Computed values

When WRh3 (P63/mmc) is measured, the volume is 14.00 Å³/atom (diffraction). At the PET-OMat-S (machine-learned potential) level, WRh$_{3}$ (Pm$\bar{3}$m, No. 221) shows a cell volume per atom of 14.4 A^3/atom.
According to DFT-r2SCAN, LaAgHgGa2 (F222) has a cell volume per atom of 21.7 A^3/atom.